We ran RPBE on +2% strained Pd(111) with a surface layer of Pt and found that its lowest swap energy with the first subsurface layer is -0.08 eV and its energy of adsorbed OH above the scaling-relation value is 0.30 eV.
When IrB3S3 [Cmc2_1] is calculated with DFT (PBEsol), the cell volume per atom is 11.9 Å^3/atom.
We ran DFT (r2SCAN) on SrRuIr2B2 [Cmmm] and found that its cell volume per atom is 13.6 Å^3/atom.
We ran PBE on Pt/Rh(111) at −2% strain, 150 °C and found that its εd is -2.78 eV, its lowest swap energy with the first subsurface layer is 0.26 eV, its adsorbate–substrate stretch frequency of on-top CO is 505 1/cm, its desorption temperature T_des is 354 K and its surface coverage of adsorbed CO is 0.25 ML.
When NaBiO2 [C2/c] is calculated with r2SCAN+rVV10, the theoretical lowest direct bandgap is 1.40 eV.
When In2Hf4N3 [R3m] is calculated with DFT (r2SCAN), the ρ_calc is 11.84 g/cm^3, the cohesive energy of the solid is 6.21 eV atom⁻¹ and the density of states at the Fermi energy is 0.306 per eV per atom.
When the (110) facet of BaZn [Pm-3m] is calculated with DFT (PBE), the work function is 2.52 eV.
We ran r2SCAN+rVV10 on CsZn2AlS4 [Ima2] and found that its ρ_calc is 3.13 g/cm^3, its energy above the lowest-energy combination of other phases is 83 meV atom⁻¹ and its cohesive energy of the solid is 3.71 eV atom⁻¹.
We ran r2SCAN+rVV10 on CsPt2B2 [I4/mmm] and found that its magnetic moment is 0.00 μB per atom.
We ran PBEsol on Ge: the Ge(001) surface with 3 O and 1 P added, structure fdf5ee and found that its E − E_initial is -4.64 eV.
We ran DFT (r2SCAN) on La2OsSiAs [P4/nmm] and found that its ρ_calc is 7.40 g/cm^3, its energy above the lowest-energy combination of other phases is 24 meV atom⁻¹, its cohesive energy of the solid is 5.84 eV atom⁻¹ and its density of states at the Fermi energy is 0.70 per eV per atom.
When TiVCo2As2 [P-4m2] is calculated with DFT (r2SCAN), the ΔEf is -0.61 eV atom⁻¹.
We ran DFT (r2SCAN) on ThCu2Sn [P6_3/mmc] and found that its cell volume per atom is 19.9 Å^3/atom.
When Ir3Au2B2 [P-4m2] is calculated with DFT (r2SCAN), the magnetic moment is 0.00 μB per atom.
When Cd3PCl3 (P-3m1) is measured, the volume is 25.71 Å³/atom (diffraction). When Cd3PCl3 [Pm-3m] is calculated with r2SCAN+rVV10, the cell volume per atom is 22.8 Å^3/atom.
When MgBeC [P4/nmm] is calculated with DFT (r2SCAN), the ΔEf is 0.04 eV atom⁻¹.